Calculations on Zn4SnSiO8 in P3m1 with r2SCAN meta-GGA yield a heat of formation of -1.81 eV atom⁻¹.

With sX-LDA, we obtain for fcc argon (P = 6 GPa) a calculated band gap of 10.41 eV. When Ar (Fm-3m) at ambient pressure is measured, the band gap is 14.2 eV (exciton series limit in absorption and reflection).

With HSE06 hybrid DFT, we obtain for Y₆WS₁₂ (yttrium tungsten sulfide) in R3̄, No. 148 ((0001) plane strained biaxially by -2.4%) an out-of-plane strain ε_⊥ for the (0001) orientation of 2.848 %.

Calculations on CaCoRuGe₂ (calcium cobalt ruthenium germanide) in I4̄m2, No. 119 (under uniaxial strain of +1.6% in the [001] direction) with GGA-PBEsol yield a mean atomic volume of 17.0 Å3/atom.